C4H8N10O8 [P-1] (-1.6% biaxial strain in the (010) plane) was studied in ωB97X, where its calculated minimum direct band gap equals 8.641 eV.
Within HSE03, Heusler Ni<sub>2</sub>CuSn (+3% [110] uniaxial strain, lateral dimensions fixed) is found to have a calculated electronic band gap of 0.0 eV.
Gd<sub>2</sub>AgZn [P4/mmm] (+2% biaxial strain parallel to (001)) was studied in DFT-r2SCAN, where its net spin moment equals 3.8 μB/atom.
Mg<sub>2</sub>HfAl [P4/mmm] was studied in HSEsol, where its average DOS within approximately ±0.2 eV of the Fermi level equals 0.323 states/eV per atom and its Fermi velocity averaged over the Fermi surface equals 6.676 10⁵ m/s.
Within HSE12s, YCuS<sub>2</sub> [C2/m] is found to have a lowest optical phonon frequency at Γ (imaginary shown as negative) of 75.30 1/cm.
Within DFT-PBEsol, HfZr<sub>3</sub>Pb<sub>2</sub>As<sub>2</sub> [P-3m1] (P-3m1-ordered, unlike-pair fraction 17%) is found to have an E<sub>f</sub> of -0.7 eV/atom.
Within DFT (LDA), stannite copper manganese tin sulfide (+0.5% axial strain in the [001] direction) is found to have a net spin moment of 0.6 μB/atom. In the lab, unstrained Cu2MnSnS4 (I-42m) shows a saturation moment per atom of 0.5875 μB (in a saturating field, 1.4 K, vibrating-sample magnetometry).
ruthenium metal [Pm-3n] was studied in r2SCAN-L, where its volume per atom equals 14 Å^3/atom. As measured, Ru (P63/mmc) has a volume of 13.55 Å³/atom (diffraction).
Within vdW-DF-C09, CdAs<sub>2</sub>S<sub>4</sub> [R-3m] (remark: doubtful) is found to have an orientationally averaged effective hole mass (harmonic average) of 0.818 mₑ.
C<sub>8</sub>H<sub>4</sub>N<sub>2</sub>S<sub>2</sub> [P2<sub>1</sub>/c] was studied in optPBE-vdW (remark: doubtful), where its effective mass of electrons equals 4.32 mₑ.
Within DFT (LDA), TaRhCoPt [Pmmm] (-0.5% uniaxial strain along [001]) is found to have a net spin moment of 0.1 μB/atom.
SbAsTe3 [C2/m] was studied in B3PW91, where its calculated minimum direct band gap equals 0.625 eV.